First-principles data

Compound  Space group  Case  measured  Method  Remark  Result
Nb$_{2}$Cd$_{3}$Bi$_{4}$  P-43m  -  -  r2SCAN meta-GGA  -  mass per unit volume 7.976 g/cc; nearest-neighbor distance averaged over all atoms 2.811 Å; unit cell dimension a 6.565 Å; average of the 5 shortest interatomic distances from the Bi site 2.863 Å
cubic Ba$_{2}$YTaO$_{6}$  -  -  a = 8.42 Å (laboratory powder X-ray diffraction)  DFT (PBE)  -  mass per unit volume 6.900 g/cc; nearest-neighbor distance averaged over all atoms 2.234 Å; unit cell dimension a 8.511 Å; average of the 6 shortest interatomic distances from the Ta site 2.010 Å
BaSrFeBiO$_{6}$  F-43m  (001) in-plane biaxial strain of +1.2%  -  DFT (PBEsol)  not the ground state  mass per unit volume 6.975 g/cc; nearest-neighbor distance averaged over all atoms 2.117 Å; min. O–1NN distance 1.852 Å; distance from oxygen to the furthest atom in its first coordination sphere 1.897 Å; out-of-plane strain ε$_{⊥}$ for the (001) orientation -0.662 %
L12 TiPd$_{3}$  -  -  a = 3.82 Å (diffraction)  DFT (PBEsol)  -  mass per unit volume 10.55 g/cc; nearest-neighbor distance averaged over all atoms 2.734 Å; unit cell dimension a 3.866 Å; average of the 12 shortest interatomic distances from the Pd site 2.734 Å
Zn₃SSeTe  P3m1  -  -  r2SCAN meta-GGA  -  mass per unit volume 6.188 g/cc; nearest-neighbor distance averaged over all atoms 2.644 Å; unit cell dimension a 3.779 Å; lattice parameter c 9.436 Å; average of the 6 shortest interatomic distances from the Zn site 2.693 Å
KYCr2O6  P4/mmm  -  -  DFT (PBE)  -  mass per unit volume 4.950 g/cc; nearest-neighbor distance averaged over all atoms 2.038 Å; unit cell dimension a 3.855 Å; lattice parameter c 7.404 Å; average of the 12 shortest interatomic distances from the K site 2.797 Å
rock salt AgCl  -  under uniaxial strain of -1.5% in the [110] direction  unstrained AgCl (cerargyrite, Fm-3m): density 5.5 g/cm³ (specific gravity, rounded)  DFT (PBEsol)  -  mass per unit volume 5.907 g/cc; nearest-neighbor distance averaged over all atoms 2.718 Å; min. Cl–1NN distance 2.718 Å; distance from chlorine to the furthest atom in its first coordination sphere 2.728 Å; average lateral strain 0.672 %
Pb$_{2}$RuGeO$_{6}$  I4/m  -  -  DFT (PBEsol)  -  mass per unit volume 9.602 g/cc; nearest-neighbor distance averaged over all atoms 2.057 Å; unit cell dimension a 5.456 Å; lattice parameter c 7.948 Å; average of the 6 shortest interatomic distances from the Ge site 1.925 Å
CuAl2-type CrSb$_{2}$  -  ferromagnetic (110) sheets with alternating magnetization  CrSb2 (loellingite, Pnnm): density 7.24 g/cm³  DFT (PBE)  -  mass per unit volume 7.985 g/cc; nearest-neighbor distance averaged over all atoms 2.849 Å
Ru$_{6}$PtNiSi$_{4}$  Pm  -  -  DFT (PBE)  -  mass per unit volume 10.19 g/cc; nearest-neighbor distance averaged over all atoms 2.441 Å; unit cell dimension a 5.296 Å; cell parameter along the b axis 4.019 Å; lattice parameter c 7.445 Å; conventional unit cell angle β 90.70 deg
YIn$_{4}$N$_{5}$  R-3m  -  -  DFT (PBEsol)  -  mass per unit volume 7.952 g/cc; nearest-neighbor distance averaged over all atoms 2.344 Å; unit cell dimension a 3.338 Å; lattice parameter c 40.14 Å; average of the 6 shortest interatomic distances from the In site 2.343 Å
Mg$_{5}$HgSe$_{2}$Te$_{4}$  P3m1  -  -  DFT (PBE)  -  mass per unit volume 4.257 g/cc; nearest-neighbor distance averaged over all atoms 2.711 Å; unit cell dimension a 4.512 Å; lattice parameter c 21.91 Å; average of the 4 shortest interatomic distances from the Mg site 2.743 Å